First-principles data

Compound & Space group & System & Method & Volume [Å³ per atom] & measured \\
\hline
Ba2AgO6I & Fm-3m & at 12 GPa & MACE-MPA-0 (machine-learned potential) & 14.1 & - \\
rhombohedral Ti$_4$C$_3$N & R-3m & -3% biaxial strain in the (0001) plane & CHGNet 0.3.0 (machine-learned potential) & 9.7 & - \\
hexagonal ordered W$_{0.5}$Mo$_{0.5}$STe & P-6m2 & +4.5% biaxial strain in the (0001) plane & PET-OMat-S+D3(BJ) (machine-learned potential) & 21.8 & - \\
hexagonal molybdenum mononitride & P6$_3$/mmc & -0.8% biaxial strain in the (0001) plane & DFT-r2SCAN & 9.9 & unstrained MoN (P63mc): volume = 10.01 Å³/atom (diffraction) \\